{"compound": "rhombohedral In6ReO12 (indium rhenium oxide)", "space_group": "R-3", "method": "r²SCAN", "volume [Å³ per atom]": 12.3}
{"compound": "monoclinic CsHS3", "space_group": "P2_1", "method": "r²SCAN+rVV10", "volume [Å³ per atom]": 26.6}
{"compound": "hexagonal V3C (vanadium carbide)", "space_group": "P6_322", "method": "r²SCAN", "volume [Å³ per atom]": 11.7}
{"compound": "NaGe2N3", "space_group": "Cmc21", "method": "r²SCAN", "volume [Å³ per atom]": 12.2}
{"compound": "orthorhombic ZnHg2Te2S", "space_group": "Cmc2_1", "method": "r²SCAN+rVV10", "volume [Å³ per atom]": 28.9}
{"compound": "triclinic DyPSe4", "space_group": "P-1", "method": "HSE", "volume [Å³ per atom]": 31.1}
{"compound": "tetragonal CaIr2GaSi (calcium iridium gallium silicide)", "space_group": "I4mm", "method": "r²SCAN", "volume [Å³ per atom]": 17.4}
{"compound": "hexagonal ZnTi3N2 (zinc titanium nitride)", "space_group": "P6_3/mmc", "method": "r²SCAN", "volume [Å³ per atom]": 11.9}
{"compound": "Cu2ZnIn2S5", "space_group": "Cm", "method": "r²SCAN+rVV10", "volume [Å³ per atom]": 20.6}
{"compound": "monoclinic Ba2ZnO3 (barium zinc oxide)", "space_group": "C2/c", "method": "r²SCAN+rVV10", "volume [Å³ per atom]": 17.2, "experiment": "volume = 17.36 Å³/atom (diffraction)"}
{"compound": "B2 AlY", "method": "r²SCAN", "volume [Å³ per atom]": 23.4}
{"compound": "monoclinic KSrAg2Te4 (potassium strontium silver telluride)", "space_group": "Cc", "method": "HSE", "volume [Å³ per atom]": 30.7}
{"compound": "LiSc4Ge4", "space_group": "Pnma", "method": "r²SCAN", "volume [Å³ per atom]": 18.9}
{"compound": "orthorhombic Ta2CaO6", "method": "r²SCANh", "volume [Å³ per atom]": 12.3, "experiment": "volume = 12.41 Å³/atom (diffraction)"}
{"compound": "orthorhombic intermetallic Y3Cu6Sn5", "space_group": "Immm", "method": "r²SCAN", "volume [Å³ per atom]": 19.3}
{"compound": "tetragonal intermetallic CaAl4", "space_group": "I4/mmm", "method": "r²SCAN", "volume [Å³ per atom]": 21.0}
{"compound": "tetragonal SrHBr", "space_group": "P4/nmm", "method": "r²SCAN+rVV10", "volume [Å³ per atom]": 21.3, "experiment": "volume = 21.99 Å³/atom (diffraction)"}
{"compound": "tetragonal CsLiZnO2 (cesium lithium zinc oxide)", "space_group": "I-4m2", "method": "r²SCAN+rVV10", "volume [Å³ per atom]": 14.9}
{"compound": "tetragonal Ba2CuScO4 (barium copper scandium oxide)", "space_group": "P4/mmm", "method": "r²SCAN", "volume [Å³ per atom]": 17.0}
{"compound": "rhombohedral BiScSe2 (bismuth scandium selenide)", "space_group": "R-3m", "method": "r²SCAN+rVV10", "volume [Å³ per atom]": 27.3}
{"compound": "monoclinic Ca2TiRuO6 (calcium titanium ruthenium oxide)", "space_group": "P2_1/c", "method": "r²SCAN", "volume [Å³ per atom]": 11.2}
{"compound": "tetragonal VF2 (vanadium fluoride)", "space_group": "P4_2/mnm", "method": "r²SCAN", "volume [Å³ per atom]": 12.4, "experiment": "volume = 12.44 Å³/atom (diffraction)"}
{"compound": "trigonal RbNb6Se8 (rubidium niobium selenide)", "space_group": "P-3", "method": "r²SCAN+rVV10", "volume [Å³ per atom]": 20.8}
{"compound": "příbramite (CuSbSe2)", "space_group": "Pnma", "method": "r²SCAN+rVV10", "volume [Å³ per atom]": 23.5}
{"compound": "orthorhombic ScCrC2 (scandium chromium carbide)", "space_group": "Pmmn", "method": "r²SCAN", "volume [Å³ per atom]": 10.3}
{"compound": "tetragonal intermetallic Hf3Pd5", "space_group": "P4/mmm", "method": "r²SCAN+rVV10", "volume [Å³ per atom]": 16.9}
{"compound": "orthorhombic Sr2BiO4 (strontium bismuth oxide)", "space_group": "Pbam", "method": "r²SCAN", "volume [Å³ per atom]": 16.2}
{"compound": "orthorhombic Y2CuGe3 (yttrium copper germanide)", "space_group": "Fmmm", "method": "r²SCAN+rVV10", "volume [Å³ per atom]": 19.6}
{"compound": "LiNbO3-type MgTiO3", "space_group": "R3c", "method": "HSE", "volume [Å³ per atom]": 10.1, "experiment": "MgTiO3 (R-3): volume = 10.26 Å³/atom (diffraction)"}
{"compound": "orthorhombic intermetallic La2Pd5Ga3", "space_group": "Ibam", "method": "r²SCAN", "volume [Å³ per atom]": 19.4}
{"compound": "ilmenite-type ZnGeO3", "space_group": "R-3", "method": "r²SCAN", "volume [Å³ per atom]": 9.9}
{"compound": "tetragonal Fe2Ni9Sb (iron nickel antimonide)", "space_group": "P4/mmm", "method": "r²SCAN", "volume [Å³ per atom]": 11.5}